Experiment gives In0.5Al0.5N (alloy, wurtzite, P63mc) an optical gap of 2.56 eV (film, sputtered on sapphire, degenerate n-type 10^20-10^21 cm-3, Burstein-Moss shifted). When ordered In0.5Al0.5N (P3m1, No. 156) (using the InGaN2 cell parameters) is calculated with GW (G0W0@PBE), the calculated smallest valence-to-conduction band gap at the same k-point is 1.743 eV.
We ran PBE on AuKLi2O2 (I4mm, No. 107) (ε_[110] = +1%, uniaxial) and found that its atomic volume is 15 Å³ per atom.
We ran PBE0@PBE on a freestanding sheet of ordered W0.5Mo0.5Te2 (ε_biax = +2% in plane) and found that its calculated band-gap energy is 2.2 eV.
When AsBeNa (P63/mmc, No. 194) is calculated with SevenNet-l3i5 (machine-learned potential), the elastic constant C44 is 11.02 GPa, the isotropic Poisson ratio (VRH) is 0.261, the longitudinal wave velocity of the polycrystalline aggregate is 4.943 km/s, the polycrystalline shear wave velocity is 2.811 km/s and the Θ_D (elastic) is 347.9 K.
We ran r²SCAN on Al2CuTi (P4/mmm, No. 123) and found that its electronic density of states near the Fermi level (within about 0.2 eV) is 0.424 states/eV per atom and its ⟨v_F⟩ is 4.910 10⁵ m/s.
We ran r²SCAN on Cu3CrMn2O6 (C2/m) and found that its maximum local spin moment is 3.850 μB.
Experiment gives AsB (F-43m) a volume of 13.63 Å³/atom (diffraction). We ran r2SCAN+rVV10 on AsB (P-6m2, No. 187) and found that its atomic volume is 19 Å³ per atom.
When ordered Sn0.5Ge0.5S1.5Se0.5 (P1, No. 1) is calculated with LDA, the B_0 is 24 GPa.
We ran PBEsol on Al2B2GaN5 (Cm, No. 8) (+2% strain along [001], no Poisson relaxation) and found that its conduction-band effective mass is 0.41 mₑ.
We ran PBEsol on a freestanding sheet of MoS2 (-1.5% uniaxial strain along the shortest lattice vector) (remark: without LO-TO splitting) and found that its ω_max(Γ) is 477 cm-1.
We ran PBE on wurtzite BiGa and found that its atomic volume is 33 Å³ per atom.
Measurements on unstrained CTa (Fm-3m) find a volume of 11.04 Å³/atom (diffraction). We ran PET-OMat-S (machine-learned potential) on B1 CTa ((110) biaxial strain, ε = +0.75%) and found that its atomic volume is 11 Å³ per atom.
When Suzuki phase F8Li6Mg ((110) biaxial strain, ε = -2%) is calculated with PBEsol+D3 (remark: doubtful), the hole effective mass (harmonic mean over directions) is 2.507 mₑ.
When Ca3SeTe2 (P-6m2, No. 187) is calculated with PBEsol+D3(BJ), the hole effective mass (harmonic mean over directions) is 0.411 mₑ.
When Co3Ni2Si10 (C2/m, No. 12) (ε_[100] = -3%, uniaxial) is calculated with r²SCAN, the atomic volume is 12 Å³ per atom.
Experimentally, AlCo (CsCl type, Pm-3m) at ambient pressure has a = 2.85 Å. Experimentally, AlCo (Pm-3m) at ambient pressure has a density of 6.07 g/cm³ (pycnometric). We ran r²SCAN on B2 AlCo (Pm-3m, No. 221) (pressure: 2.5 GPa) and found that its a-axis lattice constant is 2.810 angstrom, its calculated density is 6.431 g/cm3, its mean NN distance is 2.433 angstrom, its shortest Al nearest-neighbour distance is 2.433 angstrom, its distance from Al to its farthest first-shell neighbor is 2.433 angstrom and its ΔV/V_0 is -1.211 %.